Simulation summary

crystal  space group  system  theory  average volume per atom [Å³/atom]  measured
NaCl-type lanthanum monosulfide  -  -  DFT-PBEsol  25  volume = 24.24 Å³/atom (diffraction)
Mo₃Si₅Ti₃  Cm  at 6 GPa  DFT-PBEsol  15  -
BaSrCr2O6  Fm-3m  +2% biaxial strain in the (001) plane  DFT-PBEsol  12  -
AgInCuSn  Pmn21  -  DFT (LDA)  19  -
MgO₄Sc₂  I4/mmm  -  r2SCAN+rVV10  11  -
rock-salt sodium chloride  -  +1% uniaxial strain along [001]  DFT (LDA)  21  unstrained NaCl (Fm-3m): volume = 22.43 Å³/atom (diffraction)
tetragonal BiOBr  P4/nmm  +2.4% biaxial strain in the (001) plane  MACE-MPA-0+D3(BJ) (machine-learned potential)  21  unstrained BiOBr (P4/nmm): volume = 20.64 Å³/atom (diffraction)
Mo₃NiTi₂  Cm  at 6 GPa  DFT-PBE  15  -